CuCoLa₂C (#123), Pt replacing Cu, 1-in-6 replacement
functional: r²SCAN+SOC
average DOS within approximately ±0.4 eV of the Fermi level: 0.541 states/eV per atom

GaRhSb (#216)
functional: r²SCAN+rVV10
average DOS within approximately ±0.2 eV of the Fermi level: 0.382 states/eV per atom
average v_F: 7.957 10⁵ m/s

MoSSe, sheet
functional: HSE06 hybrid DFT
calculated width of the largest electronic gap close to E_F: 2.123 eV
calculated energy gap between occupied and unoccupied states: 2.123 eV

MoRh₂O₆ (#136), neutral missing O atom (site 2 of 2), pure-element reservoirs, 36-atom supercell
functional: r2SCAN meta-GGA
ΔE_f: 3.3 eV

Sc12FeAl3 (P4/mmm), neutral Fe-on-Sc antisite (site 2 of 5), 32-atom cell
functional: PBEsol+DMFT
long-time d-shell moment in the paramagnet (maximum over sites): 2.053 μ_B
maximum equal-time d-shell moment: 2.477 μ_B

CrMn2SbO6 (P21/c)
functional: WC
remark: not the ground state
maximum local spin moment: 4.570 μ_B
experimental value: ordered moment = 4.8 μB (for Mn, 2 K, neutron powder diffraction)

HfSeH₂ (#160)
functional: r2SCAN meta-GGA
calculated width of the largest electronic gap close to E_F: 0.820 eV
calculated energy gap between occupied and unoccupied states: 0.820 eV

Al₅P₃As₂, (010)-cut slab, ≈8-Å-thick layer, film plane {110} in the underlying cubic frame, outermost As exchanged for Sb
functional: DFT (PBEsol)
electron affinity (EA): 4.4 eV

Ba6O5F (C2/m), (010) surface, 5.8 Å film
functional: DFT (PBEsol)
remark: doubtful
vacuum work function: 1.8 eV

RbK₃Cl₈F₄ (#139)
functional: DFT-LDA
remark: doubtful
orientationally averaged effective hole mass (harmonic average): 2.423 m_0

Cu₂Ti (#63), (1 0 0) slab, 11.8 Å thick film
functional: DFT (PBEsol)
vacuum work function: 4.9 eV

Au2Cu (P-62m)
functional: PET-OMat-S (machine-learned potential)
mean atomic volume: 16 Å³ per atom